We ran LDA on AgZr$_{2}$ in #139 (remark: doubtful: it includes the strain energy of another functional's geometry) and found that its formation energy per atom is -0.13 eV per atom.

We ran PBE on MnNdSi$_{3}$ in #194 and found that its volume is 16.7 Å³ per atom.

We ran PBE+D3(BJ) on BrF3 in Cmc21 (-0.5% biaxial strain in the (001) plane) and found that its c lattice constant is 6.051 Å, its ρ$_{calc}$ is 3.374 g/cc, its mean nearest-neighbor separation is 1.876 Å, its smallest first-neighbour distance of fluorine is 1.805 Å and its largest F–ligand distance in the first coordination shell is 2.148 Å. In experiments on BrF3 (Cmc21), a = 5.315, b = 7.305, c = 6.624 Å (diffraction, on the paper's own axes).

When Mo$_{3}$Te$_{8}$W in #25 (+3% [010]/[001] shear strain) is calculated with HSE06@PBE, the calculated minimum direct energy gap is 1.267 eV.

When a 2D sheet of Bi$_{2}$Br$_{3}$I$_{3}$ (uniaxial strain of +4.8% in the sheet plane, transverse to the shortest primitive vector) is calculated with HSE06@PBE, the calculated minimum direct energy gap is 3.507 eV.

We ran PBE on Ga$_{3}$In$_{2}$Sb$_{6}$Tl in #25 and found that its calculated electronic band gap is 0.00 eV.

When Hf2Se3Te in P3m1 is calculated with PBE+D3(BJ), the density of states N(E) averaged over approximately E$_{F}$ ± 0.2 eV is 0.174 states/eV per atom, the direction-averaged ω$_{p}$ is 1.891 eV, the ω$_{p}$ (basal plane) is 2.279 eV, the ⟨ρλ⟩ (orientational average) is 65.61 10⁻¹⁶ Ω m² and the ρλ perpendicular to the c-axis is 46.08 10⁻¹⁶ Ω m².

We ran rev-vdW-DF2 on BGaN$_{2}$ in #187 and found that its lowest zone-centre optic mode frequency (negative when imaginary) is -216.1 1/cm.